Simulation summary

According to HSE06 hybrid DFT, CsKH2I4 (I422) (at 0.5 GPa) has a volume strain ε_V of -5.444 %.
At the r2SCAN meta-GGA level, B2 NiMn (Pm-3m, #221) (uniaxial [111] strain of +3%) shows a V/N of 12.7 A^3/atom. Experimentally, unstrained NiMn (Pm-3m) has a volume of 13.23 Å³/atom (diffraction).
At the HSE06 hybrid DFT level, Be6ZnS2Se5 (R3m) shows a V/N of 17.1 A^3/atom.
According to r²SCAN+D3(BJ)-ATM, Mg2Bi2S4IBr (Cm) (remark: doubtful) has a m_h* (harmonic average over directions) of 0.985 m_e.